First-principles data

At the r2SCAN meta-GGA level, Na1 O6 Pt1 Pu1 [P-31c] shows a volume of 13.6 Å³/atom.
At the r²SCAN+rVV10 level, ordered Hg0.25Cd0.75Br2 [R-3m] shows a volume of 29.0 Å³/atom.
At the r2SCAN meta-GGA level, Bi1 Ir1 Mg1 [F-43m] shows a volume of 21.8 Å³/atom.
At the r²SCAN+U level, F9 Fe1 K3 Zn2 [C2/m] shows a volume of 13.5 Å³/atom.
According to r2SCAN meta-GGA, Li1 Mn1 O6 Pu1 [P-31c] has a volume of 11.6 Å³/atom.
At the r2SCAN meta-GGA level, Y1 Zr1 [Pbcm] shows a volume of 28.5 Å³/atom.
According to r2SCAN meta-GGA, Au6 In1 La1 [Pmm2] has a volume of 21.0 Å³/atom.
According to r²SCAN+rVV10, Br5 Cs2 I1 Zr1 [I4mm] has a volume of 36.5 Å³/atom.
According to r2SCAN meta-GGA, Ca3YPt4 [I4/mmm] has a volume of 20.9 Å³/atom.
According to r²SCAN+rVV10, Ca3 Sb3 Sr2 [P6_3/mcm] has a volume of 33.3 Å³/atom.
According to r2SCAN meta-GGA, Au1 La1 Si2 [Cmcm] has a volume of 20.7 Å³/atom.
According to r²SCAN+U, Fe1 Na1 O4 P1 [Pnma] has a volume of 11.4 Å³/atom. As measured, it has a volume of 11.12 Å³/atom (diffraction).